{"compound": "Cs3HO8Se2 phase III", "system": "P-on-O substitution (site 2 of 3), 3.12% P", "method": "r2SCAN0", "calculated max. energy gap near E_F [eV]": 3.973, "calculated HOMO-LUMO gap [eV]": 3.973, "total magnetic moment per cell [μ_B]": 1, "highest spin magnetic moment among all atomic sites [μ_B]": 0.133}
{"compound": "cubic intermetallic RuCuAl2", "space_group": "#225", "method": "vdW-DF-C09", "D(E) averaged from about 0.2 eV below to about 0.2 eV above E_F [states/eV per atom]": 0.400, "average Fermi velocity [10⁵ m/s]": 6.890}
{"compound": "BeAg2GeSe4", "space_group": "I-4", "system": "As substituting for Se, 1 in 16", "method": "r2SCAN", "cell length a [angstrom]": 5.926, "lattice parameter c [angstrom]": 10.46, "mean distance between the dopant and its 4 nearest neighbours [angstrom]": 2.426, "relative change in volume per atom [%]": -0.256}
{"compound": "tetragonal intermetallic ZrCoCu2", "space_group": "#139", "system": "(100) surface plane, 5.4 Å film", "method": "PBEsol", "net spin moment [Bohr magnetons per atom]": 0.15}
{"compound": "tetragonal intermetallic Mg4IrCu", "space_group": "#123", "system": "neutral C at an interstitial site, 24-atom cell, from the pure elements", "method": "optB88-vdW", "remark": "doubtful: it includes the strain energy of another functional's geometry", "defect formation energy [eV]": 1.97}
{"compound": "intermetallic Ir2Ni", "system": "(001)-oriented slab, about 12 Å thick ({110} on the underlying cubic axes)", "method": "PBEsol", "cell length a [angstrom]": 2.690, "length of lattice vector b [angstrom]": 3.679, "mean nearest-neighbour (NN) spacing [angstrom]": 2.532, "z_max − z_min of the atomic positions [angstrom]": 10.20}
{"compound": "scheelite-type calcium molybdenum oxide", "system": "P-on-O substitution, 1 in 16", "method": "DD-RSH-CAM", "calculated max. energy gap near E_F [eV]": 2.722, "calculated HOMO-LUMO gap [eV]": 2.722, "total magnetic moment per cell [μ_B]": 1, "highest spin magnetic moment among all atomic sites [μ_B]": 0.368, "experimental value": "undoped CaMoO4 (tetragonal scheelite, I41/a): band gap 4.5 eV (single crystal, optical absorption)"}
{"compound": "monoclinic SnTiNb2S8 (tin titanium niobium sulfide)", "space_group": "#8", "system": "free-standing 2D crystal, 2 layers", "method": "rVV10", "workfunction [eV]": 5.92}